{"compound": "orthorhombic Mg3ZnSe4", "space_group": "No. 38", "method": "PET-OMat-S (machine-learned potential)", "volume [Å³/atom]": 26.1}
{"compound": "monoclinic ZrSnPtS6", "space_group": "No. 8", "method": "HSE06+D3(BJ)", "volume [Å³/atom]": 20.1}
{"compound": "orthorhombic InP", "space_group": "No. 36", "method": "DFT (r2SCAN)", "volume [Å³/atom]": 25.8, "experimental value": "InP (F-43m): volume = 25.41 Å³/atom (diffraction)"}
{"compound": "tetragonal Mg2PbGeAs4", "space_group": "No. 82", "method": "DFT (r2SCAN)", "volume [Å³/atom]": 26.9}
{"compound": "monoclinic In4AlSb3P2", "space_group": "No. 8", "method": "DFT (r2SCAN)", "volume [Å³/atom]": 29.9}
{"compound": "monoclinic MgGeO3", "space_group": "No. 12", "method": "DFT (PBEsol)", "volume [Å³/atom]": 10.9, "experimental value": "MgGeO3 (C2/c): volume = 10.88 Å³/atom (293 K, diffraction)"}
{"compound": "monoclinic InAl3P4", "space_group": "No. 6", "method": "DFT-LDA", "volume [Å³/atom]": 21.1}
{"compound": "orthorhombic InAl3P2Bi2", "space_group": "No. 38", "method": "optB88-vdW", "volume [Å³/atom]": 28.1}